revPBE+D3(BJ) gives cubic AuHg3 (Pm-3m) a density of states N(E) averaged over approximately E_F ± 0.2 eV of 0.381 states/eV per atom.

DFT (PBEsol) predicts that cubic PtCu2 (Fm-3m) has a density of states N(E) averaged over approximately E_F ± 0.2 eV of 0.397 states/eV per atom, a second-order elastic constant C11 of 141.4 GPa, a second-order elastic constant C12 of 148.0 GPa and a second-order elastic constant C44 of -4.26 GPa.

SCAN predicts that rhombohedral Li2TaNbS6 (R-3) (under uniaxial strain of -1.5% in the [0001] direction) has a density of states N(E) averaged over approximately E_F ± 0.2 eV of 0.026 states/eV per atom.

DFT (PBE) predicts that orthorhombic NiVAs2 (Pmn2_1) (uniaxial ε_[100] = +1.6%, ε_⊥ = 0) has a density of states N(E) averaged over approximately E_F ± 0.2 eV of 0.495 states/eV per atom, a DOS spin polarization near E_F of -52.05 % and a maximum local spin moment of 1.049 μ_B.

DFT (PBE) predicts that Fe (Fm-3m) (remark: doubtful) has a density of states N(E) averaged over approximately E_F ± 0.2 eV of 1.611 states/eV per atom and an average Fermi velocity of 3.752 10⁵ m/s.

revTPSS gives Nb2C (P-3m1) (+2.25% shear strain between [11-20] and [0001]) a density of states N(E) averaged over approximately E_F ± 0.2 eV of 0.436 states/eV per atom.

rev-vdW-DF2 predicts that tetragonal CdCu3S4 (P4mm) (using the CdSn3S4 cell parameters) has a density of states N(E) averaged over approximately E_F ± 0.2 eV of 0.593 states/eV per atom.

DFT (PBE) gives cubic Ta3NbC4 (Pm-3m) (remark: doubtful) a density of states N(E) averaged over approximately E_F ± 0.2 eV of 0.332 states/eV per atom.

PW91 gives tetragonal ScYN2 (P4/mmm) (using the ScInN2 cell parameters) (remark: doubtful) a density of states N(E) averaged over approximately E_F ± 0.2 eV of 0.027 states/eV per atom.

GFN1-xTB (tight binding) predicts that β-tin silicon (I4_1/amd) (under uniaxial strain of +1.5% in the [110] direction) has a density of states N(E) averaged over approximately E_F ± 0.2 eV of 0.531 states/eV per atom, an average Fermi velocity of 8.149 10⁵ m/s, a strain-induced change in total energy of 2.219 meV per atom and an axial stress under uniaxial loading (tensile positive) of 2.951 GPa.

DFT-LDA gives HfNb2CN2 (P3m1) (+3% biaxial strain in the (0001) plane, other dimensions held) a density of states N(E) averaged over approximately E_F ± 0.2 eV of 0.412 states/eV per atom, a strain-induced change in total energy of 40.29 meV per atom and a mean in-plane normal stress in the tension-positive convention of 19.34 GPa.

DFT (PBEsol) predicts that RuCuNi (I4mm) has a density of states N(E) averaged over approximately E_F ± 0.2 eV of 1.222 states/eV per atom, an average Fermi velocity of 2.850 10⁵ m/s, a direction-averaged Drude plasma frequency of 5.536 eV, a basal-plane Drude plasma energy ħω_p of 5.928 eV, a Drude ħω_p (c-axis component) of 4.655 eV and a ρ_0λ averaged over transport directions of 6.005 10⁻¹⁶ Ω m².

vdW-DF-C09 gives rhombohedral Ti4Mo2AlSn (R-3m) a density of states N(E) averaged over approximately E_F ± 0.2 eV of 0.526 states/eV per atom.

DFT (PBEsol) gives rocksalt yttrium bismuthide (Fm-3m) a density of states N(E) averaged over approximately E_F ± 0.2 eV of 0.152 states/eV per atom, an average Fermi velocity of 7.524 10⁵ m/s, a modulus of rigidity (Hill average) of 35.67 GPa, a Hill-averaged Young's modulus of 90.08 GPa, a second-order elastic constant C11 of 154.6 GPa and a second-order elastic constant C12 of 17.54 GPa.

DFT-LDA predicts that FeSe (P4/nmm) (-1.5% biaxial strain in the (001) plane) (remark: doubtful) has a density of states N(E) averaged over approximately E_F ± 0.2 eV of 0.781 states/eV per atom and an average Fermi velocity of 2.492 10⁵ m/s.

r2SCAN meta-GGA gives rhombohedral AgCu2Sn (R3m) (at p = 8 GPa) a density of states N(E) averaged over approximately E_F ± 0.2 eV of 0.201 states/eV per atom.

DFT (PBEsol) predicts that orthorhombic GaAlNSb (Pmm2) (remark: doubtful) has a density of states N(E) averaged over approximately E_F ± 0.2 eV of 0.299 states/eV per atom.

PBE+D3(BJ) gives rhombohedral Ga2NAs (R3m) a density of states N(E) averaged over approximately E_F ± 0.2 eV of 0.134 states/eV per atom.

When PdTe2 (P-3m1) is measured, the plasma energy is 4.5 eV (roughly, in the basal plane, at a low temperature, from the optical conductivity's spectral weight, on a single crystal) and the plasma energy is 4.5 eV (in the basal plane, 10 K, infrared reflectivity). rev-vdW-DF2 predicts that trigonal palladium ditelluride (PdTe2) (P-3m1) has a density of states N(E) averaged over approximately E_F ± 0.2 eV of 0.480 states/eV per atom, an average Fermi velocity of 6.875 10⁵ m/s, a direction-averaged Drude plasma frequency of 5.552 eV, a basal-plane Drude plasma energy ħω_p of 5.742 eV, a Drude ħω_p (c-axis component) of 5.151 eV and a ρ_0λ averaged over transport directions of 13.15 10⁻¹⁶ Ω m².

r2SCAN+rVV10 gives rhombohedral Co2PtNi2 (R-3m) a density of states N(E) averaged over approximately E_F ± 0.2 eV of 1.027 states/eV per atom, a DOS spin polarization near E_F of -73.01 % and a maximum local spin moment of 1.965 μ_B.

DFT-LDA gives tetragonal CuSnO2 (P4mm) a density of states N(E) averaged over approximately E_F ± 0.2 eV of 0.444 states/eV per atom and an average Fermi velocity of 3.446 10⁵ m/s.

DFT (PBEsol) predicts that rhombohedral Pb2Si3CGe4 (R3m) (at p = 4.5 GPa) has a density of states N(E) averaged over approximately E_F ± 0.2 eV of 0.249 states/eV per atom.

optB88-vdW gives tetragonal LiScCu2O4 (P4/mmm) a density of states N(E) averaged over approximately E_F ± 0.2 eV of 0.204 states/eV per atom.

DFT (PBE) gives orthorhombic Fe3Co2Ni (Cmmm) ((001) plane strained biaxially by +1%) a density of states N(E) averaged over approximately E_F ± 0.2 eV of 1.056 states/eV per atom, a DOS spin polarization near E_F of -72.79 %, a maximum local spin moment of 2.751 μ_B, a strain-induced change in total energy of 0.546 meV per atom and a mean in-plane normal stress in the tension-positive convention of 0.394 GPa.

r2SCAN meta-GGA predicts that tetragonal Sb2AlP2As (I-4m2) has a density of states N(E) averaged over approximately E_F ± 0.2 eV of 0.229 states/eV per atom.

SCAN predicts that Ag (Im-3m) has a density of states N(E) averaged over approximately E_F ± 0.2 eV of 0.270 states/eV per atom, an average Fermi velocity of 14.36 10⁵ m/s, a second-order elastic constant C11 of 127.7 GPa, a second-order elastic constant C12 of 142.0 GPa and a second-order elastic constant C44 of 78.40 GPa.

DFT (PBE) predicts that hexagonal WReSe2Te2 (P-6m2) has a density of states N(E) averaged over approximately E_F ± 0.2 eV of 0.473 states/eV per atom.

WC gives trigonal Hf5TaC4 (P-3m1) (remark: doubtful: the k-mesh, or the interpolation on it, may be too coarse) a density of states N(E) averaged over approximately E_F ± 0.2 eV of 0.357 states/eV per atom.

PBE+D2 gives A15 V3Sn ((001) plane strained biaxially by +1.5%) a density of states N(E) averaged over approximately E_F ± 0.2 eV of 1.421 states/eV per atom.

DFT-LDA predicts that monoclinic SbTaS4 (Cm) (at p = 3 GPa) has a density of states N(E) averaged over approximately E_F ± 0.2 eV of 0.295 states/eV per atom.

SCAN predicts that trigonal SrSiSb2 (P3m1) has a density of states N(E) averaged over approximately E_F ± 0.2 eV of 0.846 states/eV per atom and an average Fermi velocity of 2.706 10⁵ m/s.

DFT (PBEsol) predicts that Hf2ZrTiN4 (C2/m) has a density of states N(E) averaged over approximately E_F ± 0.2 eV of 0.356 states/eV per atom.